First-principles data

| compound | space group | method | remark | computed bandgap energy [eV] | observed |
|---|---|---|---|---|---|
| rhombohedral RbPrO2 | R-3m | r²SCAN+rVV10 | 4f levels left out | 3.75 | - |
| triclinic PbAl9P9Te2S36 | P1 | hybrid DFT (HSE06) | - | 1.56 | - |
| monoclinic PdP2 | C2/c | hybrid DFT (HSE06) | - | 0.97 | band gap = 0.65 eV |
| wolframite-type GaTaO4 | P2/c | G0W0 with spin-orbit coupling | - | 5.59 | band gap = 4.61 eV (powder, diffuse reflectance) |
| monoclinic InP10N17 | Cm | hybrid DFT (HSE06) | - | 3.81 | - |
| tetragonal Ba(N3)F | P4/nmm | hybrid DFT (HSE06) | - | 5.60 | - |
| tetragonal Cu2ZnO3 | I-4m2 | r²SCAN+U | - | 1.36 | - |
| orthorhombic Al5Nb3O12 | Cmcm | hybrid DFT (HSE06) | - | 1.98 | - |